First-principles data

HSE06 gives tellurium [P3121] (strained +1.5% in shear between [0001] and [1-100]) a lowest optical-branch frequency at the BZ center (negative for an imaginary mode) of 82.82 cm-1. PBEsol predicts that Se2 Sn1 Te2 Zn3 [Amm2] has a lowest optical-branch frequency at the BZ center (negative for an imaginary mode) of 29.93 cm-1. HSE06 gives anti-CdI2-type dititanium oxide (+2% axial strain in the [1-100] direction) a lowest optical-branch frequency at the BZ center (negative for an imaginary mode) of 176.6 cm-1. r2SCAN predicts that Ca3Zn2Ga [P4/mmm] (-1% biaxial strain in the (100) plane) has a lowest optical-branch frequency at the BZ center (negative for an imaginary mode) of 86.48 cm-1. PBEsol gives ordered Hg0.75Zn0.25S0.5Se0.5 [Cmm2] a lowest optical-branch frequency at the BZ center (negative for an imaginary mode) of 19.51 cm-1. HSE06 predicts that TaVWRu [P4mm] has a lowest optical-branch frequency at the BZ center (negative for an imaginary mode) of 129.6 cm-1. r2SCAN gives S2 Se1 Te3 Zn6 [P3m1] a lowest optical-branch frequency at the BZ center (negative for an imaginary mode) of 29.80 cm-1, a lattice thermal conductivity at 300 K, averaged over x, y and z of 7.307 W m-1 K-1, a lattice thermal conductivity perpendicular to the c axis at 300 K of 8.116 W m-1 K-1 and a mean κ_lat of the monoisotopic crystal at T = 300 K of 7.543 W m-1 K-1. PBEsol gives ordered AlP0.625Sb0.375 [Pm] a lowest optical-branch frequency at the BZ center (negative for an imaginary mode) of 32.75 cm-1. vdW-DF3-opt1 gives YHfNbO6 [P-31c] a lowest optical-branch frequency at the BZ center (negative for an imaginary mode) of 54.67 cm-1. r2SCAN gives C1 Nb2 Pb1 [P63/mmc] a lowest optical-branch frequency at the BZ center (negative for an imaginary mode) of 51.07 cm-1. PET-MAD-S 1.6+D3(BJ) (machine-learned potential) predicts that Al2 As1 B1 P2 [P3m1] has a lowest optical-branch frequency at the BZ center (negative for an imaginary mode) of 85.73 cm-1. HSEsol gives Ir1 Mo1 Rh1 V1 [Pmmm] a lowest optical-branch frequency at the BZ center (negative for an imaginary mode) of 118.4 cm-1. r2SCAN+rVV10 gives 3R-molybdenum ditelluride [R3m] a lowest optical-branch frequency at the BZ center (negative for an imaginary mode) of 120.3 cm-1, a lattice thermal conductivity at 300 K, averaged over x, y and z of 18.43 W m-1 K-1, a lattice thermal conductivity perpendicular to the c axis at 300 K of 26.59 W m-1 K-1 and a mean κ_lat of the monoisotopic crystal at T = 300 K of 19.66 W m-1 K-1. In the lab, MoTe2 (P63/mmc) shows a thermal conductivity of 2.5 W/(m K) (single crystal, along c, 300 K, TDTR) and a thermal conductivity of 19 W/(m K) (single crystal, in the basal plane, 300 K, beam-offset TDTR). PET-OMat-S (machine-learned potential) gives Ga1 La2 Te1 [P4/mmm] a lowest optical-branch frequency at the BZ center (negative for an imaginary mode) of 50.24 cm-1. PBEsol gives Hg1 Pb1 S1 [Pmn21] a lowest optical-branch frequency at the BZ center (negative for an imaginary mode) of 10.53 cm-1. PBEsol gives Au2 Pt1 Zn4 [R-3m] a lowest optical-branch frequency at the BZ center (negative for an imaginary mode) of 43.44 cm-1, a phonon-limited basal-plane resistivity at 300 K of 7.701 uOhm cm, a ρph(300 K) along c of 19.90 uOhm cm, a λe-ph of 0.299 and an average distance an electron travels between collisions at 300 K of 15.63 nm.